First-principles data

Task: estimate the r²SCAN result for NiMnTe6 in R-3, rhombohedral.
Answer: n(Ni 3d) per atom summed over filled states 8.8, E_F-referenced center of mass of the occupied Ni 3d partial DOS -2.52 eV, n(Mn 3d) per atom summed over filled states 5.6, E_F-referenced center of mass of the occupied Mn 3d partial DOS -3.29 eV, n(Te 5s) per atom summed over filled states 1.9 and E_F-referenced center of mass of the occupied Te 5s partial DOS -11.55 eV

Q: What does r²SCAN+U give for Ba2Co2ClF7 in P21/m?
A: The c-axis hole effective mass is 5.6 mₑ and the hole mass along the b-axis is 13 mₑ.

Q: What does r²SCAN give for ScNiZnIn in F-43m, cubic?
A: The unscreened Drude plasma frequency ħω_p is 4.25 eV, the energy of the lowest-lying plasmon is 13.44 eV, the −ε′/ε″ (633 nm) is 0.11, the solar absorptance of an opaque sample is 46 %, the luminous transmittance T_lum for a 10 nm thin film is 34 % and the average imaginary part of the interband relative permittivity (800–2500 nm) is 29.

Task: estimate the r²SCAN result for Au7Ge in Fm-3m.
Answer: average atomic basin volume of gold from Bader analysis 18.0 Å^3 and average atomic basin volume of germanium from Bader analysis 15.2 Å^3

In the lab, Zn4B6O13 (I-43m) shows a bulk modulus of 196 GPa (from ultrasonic elastic constants).
Q: What does r²SCAN give for Zn4B6O13 in I-43m, cubic?
A: The shear elastic modulus is 95.2 GPa, the Young's modulus (Y) is 247 GPa, the Poisson's ratio (μ) is 0.30, the crystallographic density D_x is 4.27 g cm⁻³, the modulus of hydrostatic compression is 201 GPa and the A_U is 0.04.

Task: estimate the r²SCAN+rVV10 result for C6H8FeN8O2S2 in C2/c, monoclinic.
Answer: Pugh ratio (K/G) 2.48, longitudinal sound velocity 4.31 km s⁻¹, v_t 2.21 km s⁻¹, mean sound velocity v_m 2.47 km s⁻¹, Debye temperature T_D 330 K and glass limit of κ_lat 0.97 W/m-K

Q: What does r²SCAN give for Mg6Zn5In in P2/m?
A: The N_3d(E_F) of Zn in states/(eV·Zn atom) is 0.005, the N_5s(E_F) of In in states/(eV·In atom) is 0.078 and the N_5p(E_F) of In in states/(eV·In atom) is 0.45.

Q: What does r²SCAN+rVV10 give for Cu2HfCl6 in C2/c, monoclinic?
A: The formation energy is -1.43 eV atom⁻¹.

Task: estimate the r²SCAN+rVV10 result for Li3PaSn2Te6 in C2/m, monoclinic.
Answer: ΔE(VB1–VB2) 0.38 eV

Q: What does r²SCAN give for Ca2Ag5Au4 in Fmmm, orthorhombic?
A: The N(E_F) including spin-orbit coupling is 0.30 per eV per atom.

Task: estimate the r²SCAN result for bct Sn in I4/mmm, tetragonal.
Answer: optical reflectivity R at 450 nm 86 %, optical reflectivity R at 550 nm 84 %, optical reflectivity R at 633 nm 88 % and optical reflectivity R at 650 nm 88 %

Task: estimate the r²SCAN result for Zr2FeCo3 in R-3m, rhombohedral.
Answer: optical reflectivity R at 450 nm 57 %, optical reflectivity R at 550 nm 60 %, optical reflectivity R at 633 nm 58 % and optical reflectivity R at 650 nm 59 %

Task: estimate the r²SCAN result for TlCu7S4 in P4/n, tetragonal.
Answer: ΔE(VB1–VB2) 0.00 eV

Q: What does r²SCAN give for La2MgIr4Sn3 in P-4m2, tetragonal?
A: The CIE L* is 77, the redness (a*) is -1, the b* value is -1 and the CIELAB chroma C* is 2.

Q: What does r²SCAN give for CdGa2SeS3 in P1?
A: The n-type DOS effective mass is 0.22 mₑ, the conduction band effective density of states N_c at 300 K is 2.7e+18 cm^-3, the gap to the next-higher conduction band is 1.23 eV, the hole effective mass is 1.1 mₑ, the effective hole mass for density of states calculations is 2.8 mₑ and the N_v at 300 K is 1.2e+20 cm^-3.

Q: What does r²SCAN give for Y5AuSe4 in I4/m, tetragonal?
A: The calculated E_gap is 0.00 eV.

Task: estimate the r²SCAN result for MgCo4B4 in Cmme, orthorhombic.
Answer: plasma frequency ω_p 2.26 eV, r.m.s. Fermi speed 2.32 ×10⁵ m/s, ρλ 23.6 ×10⁻¹⁶ Ω m², minimum plasma frequency 1.39 eV, largest principal plasma frequency 3.33 eV and ρ × λ (best axis) 11.1 ×10⁻¹⁶ Ω m²

Q: What does HSE give for NiGaTeO6 in P-31c, trigonal?
A: The calculated smallest direct band-gap energy E_g,dir is 1.05 eV and the calculated SOC-corrected band gap is 0.98 eV.

Q: What does r²SCAN give for LaScNi2Si4 in Amm2?
A: The formation energy is -0.77 eV atom⁻¹.

Task: estimate the r²SCAN result for CaIr3Si7 in R-3c, rhombohedral.
Answer: optical reflectivity R at 450 nm 43 %, optical reflectivity R at 550 nm 42 %, optical reflectivity R at 633 nm 43 % and optical reflectivity R at 650 nm 43 %

Task: estimate the r²SCAN+rVV10 shifted to the HSE06 gap result for Ba2YScS5 in Cmc2_1, orthorhombic.
Answer: direct absorption onset at α = 1 μm⁻¹ 3.36 eV, calculated E_onset − E_g 0.63 eV, direct absorption onset at α = 10 μm⁻¹ 3.65 eV, direct absorption coefficient at 589 nm 0.00 per μm and ideal PCE at 0.5 μm absorber thickness (direct transitions only) 2.2 %

Q: What does r²SCAN+rVV10 give for C26H24CoN2O12 in P-1, triclinic?
A: The volume per atom is 9.6 Å³/atom.

Task: estimate the r²SCAN result for ScIn in P4/mmm.
Answer: optical reflectivity R at 450 nm 50 %, optical reflectivity R at 550 nm 48 %, optical reflectivity R at 633 nm 45 % and optical reflectivity R at 650 nm 45 %

Task: estimate the r²SCAN result for Hf4Co3Rh in R-3m, rhombohedral.
Answer: formation energy -0.53 eV atom⁻¹